Computed values

Crystal  Symmetry  Case  expt.  Functional  Remark  Theoretical direct gap Eg,dir [eV]
ordered Cd0.5Zn0.5Cl2  -  free-standing 2D crystal  -  revPBE  -  4.378
InGa3P4  R3m  -1.5% biaxial strain in the (0001) plane  -  HSE06  -  2.085
SnGe2SiO8  No. 10  -  -  GW (G0W0 from PBEsol)  -  3.775
zinc indium selenide  No. 82  -  smallest direct gap = 1.82 eV (thiogallate, 300 K, optical)  r2SCAN  -  1.493
WSeTe  P63mc  +2% uniaxial strain along [11-20], other dimensions held  -  PBE+D3(BJ)  -  1.268
Ga4SbAs2P  P-42m  -  -  PBEsol  doubtful: the gap is so narrow that the bands may be crossed or inverted  0.107
SnHfSe4  No. 164  +0.8% (0001) biaxial strain  -  PBE+D3(BJ)  -  0.984
lead zirconium oxide  No. 38  -  -  LDA  -  2.797
NbTa2SbO10  No. 25  -  -  r2SCAN  -  2.392
AuAlCl4  C2/m  -  -  PBE+D3(BJ)  -  1.852
ordered Si0.375Ge0.625  No. 6  -  -  HSE06  -  1.008
ordered Al0.75In0.25P  No. 215  -  -  HSEsol  -  2.326
Al2GaN3  No. 156  -  Al2GaN3 (alloy, P63mc): band gap = 4.87 eV (film, optical transmittance and reflectance)  PBE+SOC  -  3.076
AlSbO4  P63mc  -  -  HSE03  -  4.093
SnCd2MgO4  No. 38  [010] axis strained uniaxially by -1%  -  HSE06@PBE  -  1.125
cadmium(II) sulfide  No. 186  initial space group P63mc  CdS (zincblende, F-43m): band gap = 2.4 eV (300 K, direct)  revPBE+D3(BJ)  -  1.234